the (110) zircon-type ZrSiO4 surface (4.6 Å thick layer) was studied in PBE, where its theoretical band gap equals 4.0 eV. In the lab, bulk ZrSiO4 (body-centred tetragonal, I41/amd) shows a band gap of 6.5 eV (approximate experimental value).
A (11-20)-oriented surface of gallium aluminum oxide (GaAlO3) (R3c) (7.3 Å thick layer) was studied in HSE06@PBE, where its theoretical band gap equals 4.0 eV. When GaAlO3 (alloy, R-3c) is measured, the band gap is 6.45 eV (film, XPS energy-loss onset).
Within LDA, the (001) surface of NaMgF3 (Pnma) (10.7 Å film) is found to have a theoretical band gap of 5.7 eV.
the (11-20) gamma-MoC surface (P-6m2) (5.8 Å thick layer) was studied in LDA, where its theoretical band gap equals 0.0 eV. When bulk MoC (NaCl type, Fm-3m) is measured, the band gap is 0 eV (a metal, no gap).